Calculated properties

| formula | symmetry | case | lab value | theory | result |
|---|---|---|---|---|---|
| AgRh₄P₁₂ | Im3̄, no. 204 | - | - | r2SCAN+rVV10 | V/N 15.3 Å3/atom |
| MgSb2 | I4122 | - | - | r2SCAN+rVV10 | density 4.83 g/cm^3; E_hull (compound itself excluded from the hull) 34 meV per atom; cohesion energy 2.71 eV per atom |
| BiAlNaSb₃ | Pnma, no. 62 | temperature: 600, bands: hse06, carriers: electrons, doping: 19 | - | strained cells' stresses (r2SCAN+rVV10) | longitudinal elastic modulus (AMSET input) 46 GPa |
| CsCl-type CoHf | - | - | volume 15.84 Å³/atom (diffraction) | r2SCAN+rVV10 | V/N 15.7 Å3/atom |
| hexagonal diplatinum silicide | - | - | Pt2Si (I4/mmm): formation enthalpy -213 kJ/mol, or -0.737 eV/atom (298 K) | r2SCAN | formation enthalpy -0.65 eV per atom |
| W₂SnTi₂PbO₁₂ | C2, no. 5 | - | - | r2SCAN | V/N 12.3 Å3/atom |
| ordered Mg₀.₅Zn₀.₅O | P3m1, no. 156 | temperature: 300, grain: 20 | - | Boltzmann equation in PET-MAD, on a structure that the potential relaxed and DFT didn't | mean phonon thermal conductivity κ_ph at 300 K from the Peierls-Boltzmann equation with a learned interatomic potential 45.42 W/mK; largest eigenvalue of the κ_l tensor at 300 K (MLIP + BTE) 49.21 W/mK; lowest principal lattice thermal conductivity (LTC) at 300 K from a phonon BTE calculation with a machine learning potential (MLP) 37.83 W/mK; ratio of largest to smallest principal lattice thermal conductivity at 300 K from the phonon Boltzmann equation with a machine-learnt potential 1.30; mean phonon thermal conductivity κ_ph at 300 K for isotopically pure material (Boltzmann transport, machine-learned force field) 49.83 W/mK; average phonon linewidth-to-frequency ratio at 300 K from the Boltzmann transport equation with a machine-learned interatomic potential 0.83 % |
| CuTlSe₄ | P2₁/c, no. 14 | - | - | Boltzmann equation in r2SCAN+rVV10 | off-diagonal fraction κ_OD/κ_L at 300 K (BTE, r2SCAN) 31.00 %; ratio of largest to smallest principal lattice thermal conductivity at 300 K from the phonon Boltzmann equation at the r²SCAN level 2.18; κ_lat along the lowest-conductivity axis (T = 300 K, BTE, r²SCAN) 0.25 W/mK; ⟨Γ/ω⟩ (phonon BTE, r2SCAN, 300 K) 5.00 %; r²SCAN+rVV10 κ_l,avg at T = 300 K 0.36 W/mK |
| Mn3Bi2Sb | P63/mmc | (10-10) surface | - | r2SCAN | surface energy σ 0.67 J/m² |
| rutile-type ZrO2 | P42/mnm | - | ZrO2 (monoclinic, P21/c): formation enthalpy -1101 kJ/mol | r2SCAN+rVV10 | formation enthalpy -3.73 eV per atom |
| In₂Ti | P6/mmm, no. 191 | - | - | optB86b-vdW | net spin moment 0.31 Bohr magnetons per atom |
| delafossite YCuO2 | R-3m | - | - | r2SCAN | formation enthalpy -2.59 eV per atom |